Calculated properties

HSEsol gives neutral He in an interstitial position in Zn₂AcPN₄ in I-42m (32-atom simulation cell) a calculated widest gap near the Fermi level of 2.732 eV and a calculated gap between filled and empty levels of 2.732 eV. Measurements on undoped FeCaOSe (orthorhombic layered, corner-shared FeSe2O2 tetrahedra, Pnma) find a band gap of 1.83 eV (single crystal, 300 K, single-crystal optical absorption). DFT-r2SCAN predicts that neutral interstitial Fe in FeCaOSe in Pnma (32-atom simulation cell) has a calculated widest gap near the Fermi level of 0.452 eV and a calculated gap between filled and empty levels of 0.452 eV. DD-PBE0 gives Al₂GaInO₆ in R-3 a calculated widest gap near the Fermi level of 6.136 eV and a calculated gap between filled and empty levels of 6.136 eV. optB88-vdW gives Bi substituting for Pb (site 2 of 4) in Pb4Sn3S7 in R3m (6.25% Bi) a calculated widest gap near the Fermi level of 0.323 eV and a calculated gap between filled and empty levels of 0.000 eV. When Nb2Ca2O7 (phase not stated) is measured, the band gap is 4.3 eV (powder). GW (G₀W₀@HSE06) gives cubic pyrochlore Nb₂Ca₂O₇ a calculated widest gap near the Fermi level of 3.607 eV and a calculated gap between filled and empty levels of 3.607 eV. DFT-PBEsol gives a Ge atom occupying an As lattice site in Al₂In₂P₃As in Fmm2 (1/4 substitution) a calculated widest gap near the Fermi level of 0.966 eV and a calculated gap between filled and empty levels of 0.000 eV. DFT-r2SCAN gives a Te atom occupying a S lattice site (site 1 of 2) in CdCu₂SiS₃Se in Cm (1/12 substitution) a calculated widest gap near the Fermi level of 1.079 eV and a calculated gap between filled and empty levels of 1.079 eV. r²SCANh gives a Zr atom occupying a Ti lattice site in TiSrF₅ in C2/c (1/4 substitution) a calculated widest gap near the Fermi level of 4.582 eV, a calculated gap between filled and empty levels of 0.215 eV, a net spin moment of the cell of 4 μB and a largest spin moment on one atom of 1.114 μB. DFT-HSE06 predicts that an I atom occupying a Se lattice site (next to 2 Mg) in MgCa₂BaSe₄ in Cmcm (x_I = 6.25%) has a calculated widest gap near the Fermi level of 2.634 eV and a calculated gap between filled and empty levels of 0.000 eV. DFT (LDA) predicts that a Ge atom occupying an Al lattice site (site 1 of 2) in Al₂InP₃ in R3 (1/16 substitution) has a calculated widest gap near the Fermi level of 1.128 eV and a calculated gap between filled and empty levels of 0.000 eV. HSE06+D3(BJ) gives a neutral Se-on-Te antisite defect in ordered HfSe₁.₅Te₀.₅ in Pm (24-atom simulation cell) a calculated widest gap near the Fermi level of 0.738 eV and a calculated gap between filled and empty levels of 0.738 eV. r²SCAN0 predicts that a Ge atom occupying a Si lattice site in Al₂CaSiO₆ in Cc (1/4 substitution) has a calculated widest gap near the Fermi level of 7.382 eV and a calculated gap between filled and empty levels of 7.382 eV. DFT-HSE06 gives Al₂In₃NP₄ in Cm a calculated widest gap near the Fermi level of 0.377 eV and a calculated gap between filled and empty levels of 0.377 eV. r²SCAN0 gives Sn₂InBr₅ in Fmmm a calculated widest gap near the Fermi level of 3.876 eV and a calculated gap between filled and empty levels of 3.876 eV. DFT-PBEsol predicts that Al₄N₃P in Cmc2₁ has a calculated widest gap near the Fermi level of 1.667 eV and a calculated gap between filled and empty levels of 1.667 eV. DFT-HSE06 predicts that the neutral Cs vacancy in ZrAgCsF₆ in P312 (54-atom simulation cell) has a calculated widest gap near the Fermi level of 5.277 eV, a calculated gap between filled and empty levels of 0.000 eV, a net spin moment of the cell of 1 μB and a largest spin moment on one atom of 0.130 μB. HISS predicts that the neutral Ca vacancy (10-fold site) in anti-K2NiF4-type Bi₂Ca₄O (35-atom simulation cell) (remark: doubtful: the moment doesn't fit the electron count, so bands are partly filled on this k-mesh) has a calculated widest gap near the Fermi level of 1.688 eV, a calculated gap between filled and empty levels of 0.000 eV, a net spin moment of the cell of 1.25 μB and a largest spin moment on one atom of 0.192 μB. DD-PBE0 gives Rb2CdNiF6 in Fm-3m (remark: not the ground state) a calculated widest gap near the Fermi level of 7.717 eV, a calculated gap between filled and empty levels of 7.717 eV and a largest spin moment on one atom of 1.829 μB. Measurements on undoped Bi2Te2Se (kawazulite, rhombohedral tetradymite-type, R-3m) find a band gap of 0.3 eV (single crystal, 295 K, infrared reflectance with Kramers-Kronig analysis). DD-r²SCANH gives a Si atom occupying a Se lattice site in tetradymite-type Bi₂Te₂Se in R-3m (1/7 substitution) a calculated widest gap near the Fermi level of 0.624 eV. DD-r²SCANH gives HfRb₂ClBr₅ in I4mm a calculated widest gap near the Fermi level of 5.851 eV and a calculated gap between filled and empty levels of 5.851 eV. DFT-PBEsol predicts that neutral interstitial Cs in CdMgCs₂P₂ in P-4m2 (24-atom simulation cell) has a calculated widest gap near the Fermi level of 1.055 eV and a calculated gap between filled and empty levels of 0.000 eV. DD-PBE0 gives a neutral Te vacancy (site 1 of 5) in MgCd5SeTe5 in Pm (24-atom cell) a calculated widest gap near the Fermi level of 1.688 eV and a calculated gap between filled and empty levels of 1.688 eV. As measured, undoped Ga2S3 (Cc) has a band gap of 3.4 eV. DFT-r2SCAN gives an Au atom occupying a Ga lattice site (site 1 of 2) in monoclinic Ga₂S₃ (1/24 substitution) a calculated widest gap near the Fermi level of 2.140 eV and a calculated gap between filled and empty levels of 0.157 eV. In experiments on GaP (F-43m), the band gap is 2.26 eV (300 K). vdW-DF-C09 gives zinc-blende GaP in F-43m a calculated widest gap near the Fermi level of 1.545 eV and a calculated gap between filled and empty levels of 1.545 eV.